Computed values

KLi2AuO2 (I4mm) | PBE | lattice constant a: 3.926 angstrom | unit-cell parameter c: 11.61 angstrom | calculated density: 5.230 g/cm^3 | average nearest-neighbor distance: 2.123 angstrom | minimum first-shell coordination distance d<sub>min</sub> of O: 2.017 angstrom | d<sub>max</sub> from O to its first coordination shell: 2.304 angstrom
tetragonal Mg<sub>14</sub>CuCoO<sub>16</sub> (P4/mmm), -3% biaxial strain in the (001) plane | PBEsol | lattice constant a: 8.185 angstrom | unit-cell parameter c: 4.271 angstrom | calculated density: 4.172 g/cm^3 | average nearest-neighbor distance: 2.033 angstrom | minimum first-shell coordination distance d<sub>min</sub> of Co: 2.034 angstrom | d<sub>max</sub> from Co to its first coordination shell: 2.135 angstrom
W3MoS4Se4 (Pm), -0.75% uniaxial strain along [010] | PBE+D3(BJ) | lattice constant a: 5.571 angstrom | lattice parameter b: 3.192 angstrom | unit-cell parameter c: 12.51 angstrom | calculated density: 8.150 g/cm^3 | average nearest-neighbor distance: 2.445 angstrom | minimum first-shell coordination distance d<sub>min</sub> of Se: 2.522 angstrom
orthorhombic TaW<sub>2</sub>N<sub>3</sub> (Amm2), +3% biaxial strain in the (100) plane | PBEsol | lattice constant a: 2.820 angstrom | lattice parameter b: 2.959 angstrom | unit-cell parameter c: 15.38 angstrom | calculated density: 15.28 g/cm^3 | average nearest-neighbor distance: 2.212 angstrom | minimum first-shell coordination distance d<sub>min</sub> of Ta: 2.219 angstrom
CoPdPAs (Pmm2) | r2SCAN (remark: doubtful: two programs disagree under PBEsol) | lattice constant a: 3.447 angstrom | lattice parameter b: 5.508 angstrom | unit-cell parameter c: 6.111 angstrom
trigonal Ga<sub>2</sub>NAs (P3m1) | PBE | lattice constant a: 3.630 angstrom | unit-cell parameter c: 6.098 angstrom | calculated density: 5.450 g/cm^3 | average nearest-neighbor distance: 2.118 angstrom | minimum first-shell coordination distance d<sub>min</sub> of Ga: 1.971 angstrom | d<sub>max</sub> from Ga to its first coordination shell: 2.159 angstrom
α-Zr<sub>2</sub>N<sub>2</sub>S | PBEsol | lattice constant a: 3.594 angstrom | unit-cell parameter c: 6.371 angstrom | calculated density: 5.650 g/cm^3 | average nearest-neighbor distance: 2.258 angstrom | minimum first-shell coordination distance d<sub>min</sub> of N: 2.123 angstrom | d<sub>max</sub> from N to its first coordination shell: 2.168 angstrom [expt.: a = 3.605, c = 6.412 Å (diffraction)]
rock-salt NbC (Fm-3m), at 4.5 GPa | PBEsol | lattice constant a: 4.423 angstrom | calculated density: 8.054 g/cm^3 | average nearest-neighbor distance: 2.211 angstrom | minimum first-shell coordination distance d<sub>min</sub> of C: 2.211 angstrom | d<sub>max</sub> from C to its first coordination shell: 2.211 angstrom | relative volume change: -1.347 % [expt.: NbC (rock-salt, Fm-3m) at ambient pressure: density 7.6 g/cm³; NbC (γ, fcc (rock-salt), Fm-3m) at ambient pressure: a = 4.461 Å]
hexagonal ScNbAs<sub>2</sub> (P-6m2), at 5 GPa | PBEsol | lattice constant a: 3.599 angstrom | unit-cell parameter c: 12.74 angstrom | calculated density: 6.687 g/cm^3 | average nearest-neighbor distance: 2.595 angstrom | minimum first-shell coordination distance d<sub>min</sub> of Sc: 2.598 angstrom | d<sub>max</sub> from Sc to its first coordination shell: 2.668 angstrom
trigonal Cu<sub>2</sub>BiMn<sub>3</sub>O<sub>8</sub> (P31c) | PBE+U | lattice constant a: 6.144 angstrom | unit-cell parameter c: 10.62 angstrom
monoclinic PdNi<sub>3</sub>Ag<sub>2</sub>Sn<sub>2</sub> (Pm) | PBE | lattice constant a: 4.686 angstrom | lattice parameter b: 4.478 angstrom | unit-cell parameter c: 5.946 angstrom | calculated density: 9.791 g/cm^3 | average nearest-neighbor distance: 2.680 angstrom | interaxial angle β in the conventional cell: 90.39 °
HfCrNi2B2 (P-62m) | PBE | lattice constant a: 8.353 angstrom | unit-cell parameter c: 3.174 angstrom
monoclinic Mn<sub>3</sub>FeP<sub>4</sub> (Pm) | PBE | lattice constant a: 5.171 angstrom | lattice parameter b: 3.136 angstrom | unit-cell parameter c: 5.816 angstrom | calculated density: 6.065 g/cm^3 | average nearest-neighbor distance: 2.257 angstrom | interaxial angle β in the conventional cell: 90.01 °
trigonal ordered Hg<sub>0.5</sub>Zn<sub>0.5</sub>S (P3m1), -1.5% uniaxial strain along [11-20] | PBEsol | lattice constant a: 3.953 angstrom | unit-cell parameter c: 6.599 angstrom | calculated density: 6.207 g/cm^3 | average nearest-neighbor distance: 2.373 angstrom | minimum first-shell coordination distance d<sub>min</sub> of Zn: 2.309 angstrom | d<sub>max</sub> from Zn to its first coordination shell: 2.385 angstrom
wurtzite AlN, -0.75% biaxial strain in the (0001) plane | r2SCAN | lattice constant a: 3.083 angstrom | unit-cell parameter c: 4.999 angstrom | calculated density: 3.308 g/cm^3 | average nearest-neighbor distance: 1.879 angstrom | minimum first-shell coordination distance d<sub>min</sub> of N: 1.879 angstrom | d<sub>max</sub> from N to its first coordination shell: 1.898 angstrom [expt.: unstrained AlN (P63mc): density 3.2 g/cm³ (theoretical density); unstrained AlN (wurtzite, P63mc): a = 3.11, c = 4.98 Å (298 K, ultrafine powder, X-ray diffraction)]
orthorhombic ordered GeS<sub>0.5</sub>Se<sub>0.5</sub> (Pmn2<sub>1</sub>) | rev-vdW-DF2 | lattice constant a: 3.787 angstrom | lattice parameter b: 10.82 angstrom | unit-cell parameter c: 4.355 angstrom | calculated density: 4.771 g/cm^3 | average nearest-neighbor distance: 2.514 angstrom
tetragonal LiNi<sub>2</sub>InF<sub>8</sub> (I422) | PBE | lattice constant a: 5.196 angstrom | unit-cell parameter c: 10.18 angstrom | calculated density: 4.726 g/cm^3 | average nearest-neighbor distance: 2.011 angstrom
Pb3ZrTi2O9 (Pm) | PBEsol | lattice constant a: 5.788 angstrom | lattice parameter b: 3.962 angstrom | unit-cell parameter c: 8.933 angstrom | calculated density: 8.011 g/cm^3 | average nearest-neighbor distance: 2.020 angstrom | interaxial angle β in the conventional cell: 105.5 °
tetragonal SnO | rev-vdW-DF2 | lattice constant a: 3.846 angstrom | unit-cell parameter c: 4.845 angstrom | calculated density: 6.244 g/cm^3 | average nearest-neighbor distance: 2.246 angstrom | minimum first-shell coordination distance d<sub>min</sub> of Sn: 2.246 angstrom | d<sub>max</sub> from Sn to its first coordination shell: 2.246 angstrom [expt.: a = 3.802, c = 4.836 Å (tetragonal), density 6.25 g/cm³ (tetragonal, PbO (red) type)]
rhombohedral PtSbTe<sub>3</sub> (R-3m) | rev-vdW-DF2 | lattice constant a: 4.069 angstrom | calculated density: 8.480 g/cm^3 | average nearest-neighbor distance: 2.857 angstrom
tetragonal PbHgSe<sub>2</sub> (P4/mmm), at 1.5 GPa | r2SCAN | lattice constant a: 4.190 angstrom | unit-cell parameter c: 5.903 angstrom | calculated density: 9.065 g/cm^3 | average nearest-neighbor distance: 2.951 angstrom
trigonal InAl<sub>2</sub>Sb<sub>3</sub> (P3m1), +0.5% uniaxial strain along [1-100] | PBE | lattice constant a: 4.514 angstrom | unit-cell parameter c: 11.01 angstrom | calculated density: 4.579 g/cm^3 | average nearest-neighbor distance: 2.721 angstrom | minimum first-shell coordination distance d<sub>min</sub> of Al: 2.687 angstrom | d<sub>max</sub> from Al to its first coordination shell: 2.741 angstrom
TaNbCN (P3m1), +1.2% biaxial strain in the (11-20) plane | PBEsol | lattice constant a: 3.261 angstrom | unit-cell parameter c: 5.921 angstrom | calculated density: 9.262 g/cm^3 | average nearest-neighbor distance: 2.032 angstrom | minimum first-shell coordination distance d<sub>min</sub> of Nb: 2.045 angstrom | d<sub>max</sub> from Nb to its first coordination shell: 2.108 angstrom
GdPtTl (Pnma) | PBE+U | lattice constant a: 7.234 angstrom | lattice parameter b: 4.491 angstrom | unit-cell parameter c: 8.667 angstrom
Fe2PtNi (Cmmm) | PBEsol | lattice constant a: 5.123 angstrom | lattice parameter b: 7.303 angstrom | unit-cell parameter c: 2.611 angstrom | calculated density: 12.42 g/cm^3 | average nearest-neighbor distance: 2.562 angstrom
orthorhombic TlTaS<sub>3</sub> (Pnma), +0.75% uniaxial strain along [100] | r2SCAN | lattice constant a: 9.395 angstrom | lattice parameter b: 3.522 angstrom | unit-cell parameter c: 14.39 angstrom | calculated density: 6.717 g/cm^3 | average nearest-neighbor distance: 2.512 angstrom | minimum first-shell coordination distance d<sub>min</sub> of S: 2.240 angstrom [expt.: TlTaS3 (Pnma): a = 9.228, b = 3.503, c = 14.209 Å (diffraction, on the paper's own axes)]
ordered Hf<sub>0.5</sub>Zr<sub>0.5</sub>SeTe, isolated sheet | PBE | lattice constant a: 3.875 angstrom | lattice parameter b: 6.711 angstrom | average nearest-neighbor distance: 2.757 angstrom | distance between the outermost atomic planes: 3.698 angstrom
tetragonal NdMn<sub>2</sub>AlSn (P4/nmm) | PBE | lattice constant a: 4.529 angstrom | unit-cell parameter c: 10.39 angstrom
hexagonal MoReTe<sub>4</sub> (P-6m2), at 0.5 GPa | rVV10 | lattice constant a: 3.650 angstrom | unit-cell parameter c: 13.77 angstrom | calculated density: 8.287 g/cm^3 | average nearest-neighbor distance: 2.750 angstrom
Co2Cu2Al (I4/mmm) | PBE | lattice constant a: 2.830 angstrom | unit-cell parameter c: 14.54 angstrom | calculated density: 7.753 g/cm^3 | average nearest-neighbor distance: 2.464 angstrom
monoclinic Ag<sub>5</sub>CuSn<sub>2</sub> (Pm) | PBEsol | lattice constant a: 5.046 angstrom | lattice parameter b: 4.704 angstrom | unit-cell parameter c: 5.895 angstrom | calculated density: 9.971 g/cm^3 | average nearest-neighbor distance: 2.850 angstrom | interaxial angle β in the conventional cell: 90.33 °
BaFe2Al2O7 (C2/c) | PBE+U | lattice constant a: 13.73 angstrom | lattice parameter b: 9.494 angstrom | unit-cell parameter c: 5.769 angstrom | interaxial angle β in the conventional cell: 104.8 °